Simulation summary

tetragonal BaSrH4 (P4/mmm, tetragonal); GGA-PBEsol; elastic constant C13 21.05 GPa; elastic constant C33 63.28 GPa; elastic constant C44 22.11 GPa; Poisson's ratio from the Hill-averaged bulk and shear moduli 0.242; longitudinal wave speed cL in a polycrystal 4.232 km/s; transverse wave speed cT in a polycrystalline solid 2.470 km/s
rhombohedral ScInN2 (R-3m, rhombohedral); GGA-PBE; elastic constant C13 87.35 GPa; elastic constant C33 337.7 GPa; elastic constant C44 77.16 GPa
trigonal ScLuO3 (P3m1, trigonal); GGA-PBEsol; elastic constant C13 117.4 GPa; elastic constant C33 202.6 GPa; elastic constant C44 93.77 GPa; Poisson's ratio from the Hill-averaged bulk and shear moduli 0.392; longitudinal wave speed cL in a polycrystal 5.394 km/s; transverse wave speed cT in a polycrystalline solid 2.269 km/s
infinite-layer CaCuO2; WC; elastic constant C13 33.78 GPa; elastic constant C33 194.3 GPa; elastic constant C44 43.02 GPa; Poisson's ratio from the Hill-averaged bulk and shear moduli 0.266; longitudinal wave speed cL in a polycrystal 6.982 km/s; transverse wave speed cT in a polycrystalline solid 3.942 km/s
rhombohedral Al2TeSe (R3m, rhombohedral); DFT-LDA; elastic constant C13 11.29 GPa; elastic constant C33 31.07 GPa; elastic constant C44 8.12 GPa; Poisson's ratio from the Hill-averaged bulk and shear moduli 0.256
ScGaAl2N4 (P-42m); GGA-PBEsol; elastic constant C13 151.0 GPa; elastic constant C33 243.4 GPa; elastic constant C44 109.5 GPa; Poisson's ratio from the Hill-averaged bulk and shear moduli 0.313; longitudinal wave speed cL in a polycrystal 8.384 km/s; transverse wave speed cT in a polycrystalline solid 4.376 km/s
tetragonal CSi9 (I-4, tetragonal); GFN1-xTB (tight binding); elastic constant C13 79.31 GPa; elastic constant C33 156.0 GPa; elastic constant C44 69.95 GPa; Poisson's ratio from the Hill-averaged bulk and shear moduli 0.277; Vickers hardness HV from an empirical formula 8.238 GPa; longitudinal wave speed cL in a polycrystal 8.807 km/s
rhombohedral AuAl (R-3m, rhombohedral); DFT-LDA; elastic constant C13 131.7 GPa; elastic constant C33 265.9 GPa; elastic constant C44 61.21 GPa; Poisson's ratio from the Hill-averaged bulk and shear moduli 0.400
rhombohedral LiAgH2 (R-3m, rhombohedral); PBE+D3; elastic constant C13 14.45 GPa; elastic constant C33 100.8 GPa; elastic constant C44 8.60 GPa; Poisson's ratio from the Hill-averaged bulk and shear moduli 0.292; longitudinal wave speed cL in a polycrystal 3.526 km/s; transverse wave speed cT in a polycrystalline solid 1.909 km/s
tetragonal LaH2F (P4/mmm, tetragonal); GGA-PBE; elastic constant C13 6.98 GPa; elastic constant C33 177.0 GPa; elastic constant C44 4.19 GPa
HfTe2 (P-3m1); rev-vdW-DF2; elastic constant C13 11.48 GPa; elastic constant C33 34.27 GPa; elastic constant C44 12.67 GPa
rhombohedral Sb2STe2 (R3m, rhombohedral); r²SCAN+rVV10; elastic constant C13 21.41 GPa; elastic constant C33 38.64 GPa; elastic constant C44 22.92 GPa; Poisson's ratio from the Hill-averaged bulk and shear moduli 0.339
rhombohedral Al2SeS (R3m, rhombohedral); PBEsol+D3(BJ); elastic constant C13 14.16 GPa; elastic constant C33 48.90 GPa; elastic constant C44 12.75 GPa; Poisson's ratio from the Hill-averaged bulk and shear moduli 0.249
rhombohedral TiSiC2 (R3m, rhombohedral); r2SCAN meta-GGA; elastic constant C13 99.04 GPa; elastic constant C33 386.7 GPa; elastic constant C44 35.97 GPa; Poisson's ratio from the Hill-averaged bulk and shear moduli 0.321
rhombohedral Sc2GaAlO6 (R3, rhombohedral); GGA-PBEsol; elastic constant C13 124.6 GPa; elastic constant C33 307.4 GPa; elastic constant C44 95.66 GPa; Poisson's ratio from the Hill-averaged bulk and shear moduli 0.307; longitudinal wave speed cL in a polycrystal 8.478 km/s; transverse wave speed cT in a polycrystalline solid 4.475 km/s
TiInN2 (P4/mmm), on the lattice of HfTiN2; DFT-LDA; elastic constant C13 211.1 GPa; elastic constant C33 531.5 GPa; elastic constant C44 110.0 GPa; Poisson's ratio from the Hill-averaged bulk and shear moduli 0.306; longitudinal wave speed cL in a polycrystal 7.933 km/s; transverse wave speed cT in a polycrystalline solid 4.195 km/s
ZrWSi (P3m1); GGA-PBE; elastic constant C13 132.1 GPa; elastic constant C33 235.3 GPa; elastic constant C44 75.78 GPa; direction-averaged Drude plasma frequency 3.866 eV; ab-plane unscreened plasma frequency 4.211 eV; Drude ħω_p (c-axis component) 3.062 eV
gamma-TiAl (P4/mmm, tetragonal); DFT-LDA; elastic constant C13 98.11 GPa; elastic constant C33 185.7 GPa; elastic constant C44 125.9 GPa
rhombohedral InGaS2 (R3m, rhombohedral); PBE+D3(BJ); elastic constant C13 12.28 GPa; elastic constant C33 38.06 GPa; elastic constant C44 10.37 GPa
tetragonal Cs3Rb2Br2I3 (I4/mmm, tetragonal); GGA-PBE; elastic constant C13 5.14 GPa; elastic constant C33 32.50 GPa; elastic constant C44 3.79 GPa
chalcopyrite ZnSnP2 (I-42d); GGA-PBE; elastic constant C13 47.34 GPa; elastic constant C33 101.6 GPa; elastic constant C44 50.79 GPa; Poisson's ratio from the Hill-averaged bulk and shear moduli 0.250; longitudinal wave speed cL in a polycrystal 5.156 km/s; transverse wave speed cT in a polycrystalline solid 2.978 km/s
trigonal Se (P3_121, trigonal); GGA-PBEsol; elastic constant C13 29.13 GPa; elastic constant C33 103.9 GPa; elastic constant C44 38.52 GPa; Poisson's ratio from the Hill-averaged bulk and shear moduli 0.224; vs expt.: C13 20.2 GPa (at room temperature, on a single crystal), C33 74.1 GPa, C44 14.8 GPa (trigonal, single crystal, 298 K), Poisson's ratio 0.27
tetragonal Al3Sb2Bi (I-4m2, tetragonal); GGA-PBE; elastic constant C13 33.25 GPa; elastic constant C33 69.99 GPa; elastic constant C44 33.58 GPa
trigonal Zn4S2SeTe (P3m1, trigonal); GGA-PBE; elastic constant C13 32.34 GPa; elastic constant C33 114.1 GPa; elastic constant C44 22.60 GPa; Poisson's ratio from the Hill-averaged bulk and shear moduli 0.296; longitudinal wave speed cL in a polycrystal 4.440 km/s; transverse wave speed cT in a polycrystalline solid 2.391 km/s
Ba2VNbO6 (P4/mmm); GGA-PBEsol; elastic constant C13 86.99 GPa; elastic constant C33 295.8 GPa; elastic constant C44 108.5 GPa
tetragonal ZrHfN2 (P4/mmm, tetragonal); GGA-PBE; elastic constant C13 114.1 GPa; elastic constant C33 566.0 GPa; elastic constant C44 117.1 GPa; Poisson's ratio from the Hill-averaged bulk and shear moduli 0.255; longitudinal wave speed cL in a polycrystal 6.684 km/s; transverse wave speed cT in a polycrystalline solid 3.834 km/s
Cd2Zn2S3Se (P3m1); GGA-PBEsol; elastic constant C13 44.27 GPa; elastic constant C33 117.8 GPa; elastic constant C44 18.88 GPa; Poisson's ratio from the Hill-averaged bulk and shear moduli 0.344; longitudinal wave speed cL in a polycrystal 4.424 km/s; transverse wave speed cT in a polycrystalline solid 2.156 km/s
tetragonal Lu2Si3N4O3 (P-42_1m, tetragonal); GGA-PBE; elastic constant C13 75.19 GPa; elastic constant C33 279.5 GPa; elastic constant C44 71.74 GPa; Poisson's ratio from the Hill-averaged bulk and shear moduli 0.259; longitudinal wave speed cL in a polycrystal 6.596 km/s; transverse wave speed cT in a polycrystalline solid 3.762 km/s
tetragonal RhAl2 (P4/mmm, tetragonal); revPBE; elastic constant C13 69.23 GPa; elastic constant C33 303.2 GPa; elastic constant C44 55.47 GPa
tetragonal Pb2ZnF6 (I4/mmm, tetragonal); DFT-LDA; elastic constant C13 73.14 GPa; elastic constant C33 97.02 GPa; elastic constant C44 21.65 GPa
trigonal InAlN2 (P3m1, trigonal); GGA-PBEsol; elastic constant C13 96.04 GPa; elastic constant C33 332.1 GPa; elastic constant C44 62.33 GPa; Poisson's ratio from the Hill-averaged bulk and shear moduli 0.297; Vickers hardness HV from an empirical formula 11.47 GPa; longitudinal wave speed cL in a polycrystal 6.942 km/s
hexagonal NbC (P6_3/mmc, hexagonal), at the lattice parameters of NbN; GGA-PBEsol; elastic constant C13 318.8 GPa; elastic constant C33 662.7 GPa; elastic constant C44 175.1 GPa; Poisson's ratio from the Hill-averaged bulk and shear moduli 0.321; longitudinal wave speed cL in a polycrystal 8.619 km/s; transverse wave speed cT in a polycrystalline solid 4.428 km/s; vs expt.: unstrained NbC (cubic, Fm-3m): Poisson's ratio 0.22 (293 K)